DFT results

Si5C3Ge2 (R3m) by PET-MAD-S 1.6 (machine-learned potential) => lowest zone-center optical phonon frequency (negative if imaginary) 74.49 cm^-1
W₂MoSi₆ (C222), under biaxial strain of +1.5% in the (100) plane by DFT-PBEsol => strain energy 9.399 meV per atom, half-trace of the in-plane stress tensor (compression negative) 7.424 GPa
MnSb₂VO₆ (C2/c) by PBE+U => maximum atom-resolved spin moment 4.590 μB
BaMg₁₄Ga (Amm2) by vdW-DF => density of electronic states g(E) within roughly 0.4 eV on either side of the Fermi level 0.460 states/eV per atom
TiMo₃Te₈ (P-6m2) by vdW-DF-cx (remark: doubtful: it includes the strain energy of another functional's geometry) => enthalpy of formation -0.3 eV atom⁻¹
W2S3Se, sheet by DFT (LDA) (remark: doubtful) => E_vac − E_VBM 5.6 eV
B3 MgS by TPSS (remark: doubtful: it includes the strain energy of another functional's geometry) => total energy with respect to the NaCl-type structure 77.21 meV per atom
SrO₂ (I4/mmm) by DFT-HSE06 => computed band-gap energy 4.8 eV
RbAuSe (Cmcm), under biaxial strain of +0.8% in the (100) plane by HSE06@PBE => computed band-gap energy 2.5 eV
Na₃Cl₂I (P-3m1) by DFT-PBE => mh* (harmonic average over directions) 0.785 m₀, Voigt–Reuss–Hill shear modulus 11.71 GPa, Young's modulus (Voigt–Reuss–Hill average) 29.53 GPa, C11 35.71 GPa, C12 13.19 GPa
Ag₂PbSnS₄ (C2/m) by PET-OMat-S (machine-learned potential) => Voigt–Reuss–Hill shear modulus 17.03 GPa, Young's modulus (Voigt–Reuss–Hill average) 46.63 GPa
TiMoS₂Se₂, two-dimensional (2D) nanosheet by DFT-PBEsol => mean NN distance 2.436 Å, thickness excluding van der Waals radii 3.146 Å, length of lattice vector a 3.301 Å, lattice constant b 5.690 Å, average Mo-site bond length (6 nearest neighbors) 2.474 Å
Cd₂SnSiN₄ (Pc), [010], [001] shear strain component = +4.5% by HSE06@PBE => computed band-gap energy 1.6 eV
ordered Cd₀.₅Zn₀.₅Te (P3m1) by PET-OMat-S+D3(BJ) (machine-learned potential) => Voigt–Reuss–Hill shear modulus 15.11 GPa, Young's modulus (Voigt–Reuss–Hill average) 40.58 GPa, C11 62.40 GPa, C12 34.61 GPa, C13 28.16 GPa, C33 81.76 GPa
TiTaSiGe (Pmmm), under biaxial strain of -1% in the (001) plane by rev-vdW-DF2 => density of electronic states g(E) within roughly 0.2 eV on either side of the Fermi level 0.467 states/eV per atom, strain energy 1.798 meV per atom, half-trace of the in-plane stress tensor (compression negative) -1.896 GPa
TaNbVN₃ (P3m1) by PW91 (remark: doubtful) => density of electronic states g(E) within roughly 0.2 eV on either side of the Fermi level 0.115 states/eV per atom
KCoF₃ (P4/mmm), at a pressure of 1.5 GPa by DFT-r2SCAN (remark: doubtful: the run may have ended in a false, metastable or unconverged electronic or spin state) => density of electronic states g(E) within roughly 0.4 eV on either side of the Fermi level 0.692 states/eV per atom, maximum atom-resolved spin moment 2.729 μB; vs experiment: KCoF3 (P4/mmm) at ambient pressure: ordered moment 3.33 μB (powder, for Co, neutron diffraction)
ordered PbSe₀.₅Te₀.₅ (R-3m), lattice parameters set to Sn₂SeTe values by SevenNet-0 (machine-learned potential) => C44 42.09 GPa, VRH Poisson's ratio 0.336, longitudinal sound velocity vl (polycrystalline) 3.120 km/s, isotropic aggregate VS 1.552 km/s, elastic-constant Debye temperature TD 166.5 K
MgSnSiO5 (Amm2) by DFT-PBE (remark: doubtful) => mh* (harmonic average over directions) 2.751 m₀
Cd₂SnBr₆, two-dimensional (2D) nanosheet by PET-OMAD-S (machine-learned potential) => enthalpy of formation -0.9 eV atom⁻¹
wurtzite AlN (P6₃mc) by DFT (LDA) => cell volume per atom 10 Å³ per atom; vs experiment: volume 10.43 Å³/atom (diffraction)
NaCrTeS₄ (P2/m), uniaxial strain ε = -4.5% along [010] by SCAN => maximum atom-resolved spin moment 2.846 μB
CrWMoO₉ (P2/m) by DFT-PBEsol => density of electronic states g(E) within roughly 0.4 eV on either side of the Fermi level 0.225 states/eV per atom
ZrSnSe4, sheet by PET-OMAD-S (machine-learned potential) => enthalpy of formation -0.8 eV atom⁻¹
Re3SnS4Se4 (Pmm2) by PBE+D3(BJ) => density of electronic states g(E) within roughly 0.4 eV on either side of the Fermi level 0.339 states/eV per atom
WMo3S8 (P-6m2) by rev-vdW-DF2 => density 5.636 g/cm³, mean NN distance 2.411 Å, length of lattice vector a 3.168 Å, c 24.69 Å, average S-site bond length (3 nearest neighbors) 2.411 Å
cubic KGeI₃ by DFT-PBEsol => VRH Poisson's ratio 0.272, longitudinal sound velocity vl (polycrystalline) 2.966 km/s, isotropic aggregate VS 1.661 km/s, elastic-constant Debye temperature TD 161.3 K
TiCr2NbO8 (Cmmm), on the lattice of TiRu2NbO8 by DFT-PBEsol => density of electronic states g(E) within roughly 0.4 eV on either side of the Fermi level 0.291 states/eV per atom, spin polarization near the Fermi level 98.65 %, maximum atom-resolved spin moment 2.011 μB
Eu2GaAl2Ge4 (Cmce) by PBE+U => length of lattice vector a 6.033 Å, lattice constant b 15.81 Å, c 8.035 Å
YPt₂SnP (P4/nmm) by DFT-r2SCAN => density of electronic states g(E) within roughly 0.2 eV on either side of the Fermi level 0.387 states/eV per atom
PbSn₄Se₅ (I4/mmm), under biaxial strain of +1.2% in the (001) plane by DFT-r2SCAN => cell volume per atom 28 Å³ per atom
Tl-2201 (Tl₂Ba₂CuO₆) (I4/mmm), uniaxial strain ε = -0.5% along [001] by DFT-PBEsol => strain energy 0.156 meV per atom